Simulation summary

Crystal  Space group  System  Functional  Remark  Result  experimental value
orthorhombic In$_2$IrLa  Cmcm, orthorhombic  -  SevenNet-l3i5 (machine-learned potential)  -  ΔH$_f$ -0.59 eV per atom  -
triclinic CGe$_4$  P$\bar{1}$, triclinic  Bi at the Ge position (site 1 of 4), 1/24 substitution  GFN1-xTB (tight binding)  doubtful: this method may have relaxed the cell to another structure than the given one  average DOS within approximately ±0.4 eV of the Fermi level 0.248 states/eV per atom  -
AgCu2I4  I-4  neutral Ag-on-Cu antisite (site 2 of 2), 35-atom cell  GGA-PBEsol  -  average DOS within approximately ±0.4 eV of the Fermi level 0.673 states/eV per atom  -
monoclinic AlIn$_3$N$_2$P$_2$  Cm, monoclinic  -  r²SCAN  -  average DOS within approximately ±0.4 eV of the Fermi level 0.062 states/eV per atom  -
Mo$_4$S$_8$Se$_2$Ti  -  Fe at the Mo position (site 2 of 4) in a sheet, 1/8 substitution  HSE06  -  calculated largest spacing between adjacent energy levels near the Fermi level 0.453 eV; calculated electronic gap between occupied and empty levels 0.429 eV  -
Si2GeSn  Pmm2  Bi substituting for Sn (next to 2 Ge and 2 Sn), 1 in 8  LDA  -  average DOS within approximately ±0.4 eV of the Fermi level 0.199 states/eV per atom  -
tetragonal Al$_2$CoIr$_2$Pt  I4/mmm, tetragonal  -  PET-OMat-S (machine-learned potential)  -  ΔH$_f$ -0.59 eV per atom  -
(110)-oriented monoclinic Ag$_2$Se$_8$Sn$_3$ surface  C2/m, monoclinic  13.0 Å thick film  HSE06  -  CBM depth below vacuum 4.49 eV  -
tetragonal Au$_3$Ba$_2$GeSn$_4$  P$\bar{4}$m2, tetragonal  neutral missing Sn atom (site 2 of 3), supercell size: 30 atoms, reference: pure elements  LDA  doubtful: it includes the strain energy of another functional's geometry  E$_{form}$ 1.50 eV  -
orthorhombic AgPd$_2$Y$_5$  Fmmm, orthorhombic  neutral missing Y atom (3-fold site), 32-atom simulation cell  optB88-vdW  -  average DOS within approximately ±0.4 eV of the Fermi level 1.142 states/eV per atom  -
L12 FePd3  Pm-3m  Ca substituting for Pd, 1 in 24  r²SCAN  doubtful  net μ$_{spin}$ per cell 34.51 μB  -
tetragonal Co$_2$GaY$_2$  P4/mbm, tetragonal  -  GGA-PBEsol  doubtful: it relaxed to a cell whose proportions differ from the given one's by over 8%  average DOS within approximately ±0.4 eV of the Fermi level 0.933 states/eV per atom; spin polarization near E$_F$ -11.32 %; largest atomic spin magnetic moment 0.382 μB  -
triclinic AsNiO$_2$  P1, triclinic  neutral missing O atom (site 2 of 4), supercell size: 32 atoms, reference: pure elements  HSE06  not the ground state; doubtful: the cell isn't fully relaxed  E$_{form}$ 2.39 eV  -
ilmenite O$_3$SnZn  -  Ru at the Zn position, 1/8 substitution  HSE06  -  calculated largest spacing between adjacent energy levels near the Fermi level 2.776 eV; calculated electronic gap between occupied and empty levels 0.583 eV; net μ$_{spin}$ per cell 0.000 μB; largest atomic spin magnetic moment 0.000 μB  undoped O3SnZn (R-3): band gap 3.7 eV (powder, optical absorption)
cubic F$_6$GeTl$_2$  Fm$\bar{3}$m, cubic  -  GGA-PBEsol  -  bulk modulus 23 GPa  -
monoclinic As$_8$B$_2$Ga$_3$In$_3$  Pm, monoclinic  Al at the In position (site 2 of 3), 1/6 substitution  HSE06  -  calculated largest spacing between adjacent energy levels near the Fermi level 0.597 eV; calculated electronic gap between occupied and empty levels 0.597 eV  -
K2SrZn2Se2S2  Cm  -  HSE06  -  ΔH$_{mix}$ relative to K$_2$SrZn$_2$S$_4$ (C2/m) and K$_2$SrZn$_2$Se$_4$ (C2/m) 4.418 meV atom⁻¹  -
(110)-oriented tetragonal AgGd$_2$Zn surface  P4/mmm, tetragonal  7.6 Å thick film  HISS  -  average DOS within approximately ±0.2 eV of the Fermi level 0.650 states/eV per atom; spin polarization near E$_F$ 13.64 %; largest atomic spin magnetic moment 7.472 μB  -
tetragonal Rh$_4$Sn$_3$Sr$_2$Zn  P$\bar{4}$m2, tetragonal  -  rev-vdW-DF2  -  ΔH$_f$ -0.36 eV per atom  -
monoclinic F$_5$OSn$_2$  C2/m, monoclinic  P at the O position, 1/4 substitution  r²SCAN  -  substitution energy E$_{sub}$ 5.39 eV  -
tetragonal Al$_7$PSb$_6$  I$\bar{4}$m2, tetragonal  neutral antisite P on the Al sublattice (site 1 of 4), supercell size: 28 atoms, reference: pure elements  MACE-MPA-0 (machine-learned potential)  -  E$_{form}$ 1.50 eV  -
trigonal GdInIr  P31m, trigonal  Pt at the Ir position (next to 6 Gd and 3 In), 1/9 substitution  PET-OMat-S (machine-learned potential)  -  substitution energy E$_{sub}$ -0.89 eV  -
Sr2AuIn3  Cm  (010) surface, 4.9 Å film  HSE12  doubtful: it includes the strain energy of another functional's geometry  surface energy per unit area 0.73 J/m^2  -
(110)-oriented tetragonal Ir$_4$ScY$_3$ surface  P4/mmm, tetragonal  9.3 Å thick film  HSE06  -  calculated energy band gap 0.00 eV  -